Pd2Mg3 (P-3m1) by GGA-PBEsol -> average volume per atom 18.5 Å3/atom
nickel (Fm3̄m), ferromagnetic configuration by GGA-PBEsol -> average volume per atom 10.4 Å3/atom [experiment: Ni (Fm-3m): volume = 10.94 Å³/atom (293 K, diffraction)]
K2HgZnAs2 (P-6m2) by r²SCAN -> average volume per atom 28.3 Å3/atom
FeB-type titanium monosilicide by GGA-PBE -> average volume per atom 15.0 Å3/atom
BiAlTa2Se8 (P2) by PBE+D3(BJ) -> average volume per atom 23.8 Å3/atom
CoFePt2Ni4 (Pmmm), -0.8% biaxial strain in the (001) plane by EAM (force field) -> average volume per atom 11.5 Å3/atom
Mo₃WS₅Se₃ (P3m1) by GFN1-xTB (tight binding) (remark: doubtful: it relaxed to a cell whose proportions differ from the given one's by over 8%) -> average volume per atom 18.2 Å3/atom
Ti₄PtNi₃Si₄ (Pm), under biaxial strain of +2.4% in the (001) plane by GGA-PBEsol -> average volume per atom 13.7 Å3/atom
indium(III) antimonide (P6₃/mmc) by GGA-PBEsol -> average volume per atom 27.7 Å3/atom [experiment: InSb (F-43m): volume = 33.85 Å³/atom (diffraction)]
MnTi2SnO6 (R3), +1% biaxial strain in the (0001) plane by SevenNet-0 (machine-learned potential) -> average volume per atom 12.3 Å3/atom
CsCu2Cl3 (Cmcm) by GGA-PBEsol -> average volume per atom 25.5 Å3/atom [experiment: volume = 26.32 Å³/atom (diffraction)]
YHF (F-43m) by SevenNet-0 (machine-learned potential) -> average volume per atom 13.9 Å3/atom
sulvanite-type Cu3TaSe4 (P-43m) by PET-OMat-S (machine-learned potential) -> average volume per atom 23.3 Å3/atom
HfZr2TiO8 (P-4m2) by r²SCAN -> average volume per atom 10.9 Å3/atom
Zn2SeTe (R-3m) by GGA-PBE -> average volume per atom 22.0 Å3/atom
sodium chlorostannate (Fm3̄m) by PET-OMat-S (machine-learned potential) -> average volume per atom 27.7 Å3/atom
silver(I) selenide (Fm3̄m), under biaxial strain of +2.4% in the (001) plane by GGA-PBEsol -> average volume per atom 21.6 Å3/atom [experiment: unstrained Ag2Se (P212121): volume = 19.86 Å³/atom (290 K, diffraction)]
Ga₂AlPAs₂ (I4̄m2), uniaxially strained by +0.75% along [100] by GFN1-xTB (tight binding) -> average volume per atom 22.8 Å3/atom
B3 aluminium phosphide, at p = 3 GPa by WC -> average volume per atom 20.1 Å3/atom
CeOS (F4̄3m) by r²SCAN -> average volume per atom 18.7 Å3/atom
tetrataenite (NiFe), uniaxially strained by +1% along [100] by GGA-PBEsol -> average volume per atom 10.8 Å3/atom [experiment: unstrained NiFe (P4/mmm): volume = 11.49 Å³/atom (diffraction)]
Si₂GeSn (P3m1), uniaxially strained by -1.6% along [112̄0] by GFN1-xTB (tight binding) -> average volume per atom 24.7 Å3/atom
GeSi₄C₅ (R3m), at p = 1.5 GPa by GFN1-xTB (tight binding) (remark: doubtful: it relaxed to a cell whose proportions differ from the given one's by over 8%) -> average volume per atom 11.7 Å3/atom
gadolinium orthogallate (R3c) by MACE-MPA-0 (machine-learned potential) -> average volume per atom 11.7 Å3/atom
In2PAs (P-4m2) by optB88-vdW -> average volume per atom 27.9 Å3/atom
Ga₆As₃PSb₂ (P1), under biaxial strain of -1.5% in the (001) plane by GGA-PBEsol -> average volume per atom 23.5 Å3/atom
CoNi₂Cu₃ (Pmmm), uniaxially strained by -1% along [010] by MACE-MPA-0 (machine-learned potential) -> average volume per atom 11.4 Å3/atom
W4S3Se2Te3 (Pm), +1.5% biaxial strain in the (001) plane by optB88-vdW -> average volume per atom 24.0 Å3/atom
Li₂NbBiO₆ (R3̄), uniaxially strained by -1.5% along [0001] by PET-OMAD-S (machine-learned potential) -> average volume per atom 11.2 Å3/atom
gallium(III) arsenide (P6₃/mmc), at p = 4 GPa by GGA-PBE -> average volume per atom 19.3 Å3/atom [experiment: GaAs (F-43m) at ambient pressure: volume = 22.59 Å³/atom (diffraction)]
TiSn3S8 (Cmmm), at 1.5 GPa by r²SCAN -> average volume per atom 21.5 Å3/atom
Rb₃Ge₃Br₂ClI₆ (Cm), under biaxial strain of -0.75% in the (001) plane by MACE-MPA-0+D3(BJ) (machine-learned potential) -> average volume per atom 38.7 Å3/atom